Computed values

2H-TaS2 (P6_3/mmc, hexagonal) | PBE+D3(BJ) | volume 18.9 Å³ per atom [measured: volume 19.18 Å³/atom (diffraction)]
ordered Sn0.25Ge0.5Si0.25 (Cm, monoclinic) | vdW-DF-C09 | volume 25.6 Å³ per atom
m-ZrO2 | DFT (PBE) | volume 12.0 Å³ per atom [measured: volume 11.74 Å³/atom (diffraction)]
HfSnS4 (P-42_1m, tetragonal) | r2SCAN meta-GGA | volume 22.9 Å³ per atom
Bi4Sb4Te5Se7 (P2/m, monoclinic) | PBE+D3(BJ) | volume 29.3 Å³ per atom
orthorhombic PtSi | SevenNet-l3i5 (machine-learned potential) | volume 15.4 Å³ per atom [measured: volume 14.95 Å³/atom (diffraction)]
IrCoSi4 (P4/mmm, tetragonal) | DFT (PBE) | volume 14.2 Å³ per atom
HfZr3Nb4N8 (P-6m2, hexagonal) | PET-MAD-S 1.6 (machine-learned potential) | volume 11.3 Å³ per atom
Bi5SbTe9 (Cm, monoclinic) | PET-OMat-S+D3(BJ) (machine-learned potential) | volume 33.6 Å³ per atom
rutile GeO2 (P42/mnm) | DFT (PBEsol) | volume 9.4 Å³ per atom [measured: volume 9.21 Å³/atom (diffraction)]
TiMoP2 (Imm2, orthorhombic) | DFT (PBE) | volume 14.8 Å³ per atom
InAlAsSb (P222_1, orthorhombic) | PET-OMat-S (machine-learned potential) | volume 29.7 Å³ per atom